Simulation summary

Formula & Symmetry & Functional & Formation energy [eV per atom] & lab value \\
\hline
luzonite Cu$_3$AsS$_4$ & - & HSE06 & -0.30 & Cu3AsS4 (Pmn21): formation enthalpy = -172.2 kJ/mol, or -0.2231 eV/atom (powder, 298 K, EMF) \\
ScWC2 & I41/amd & PBE & -0.36 & - \\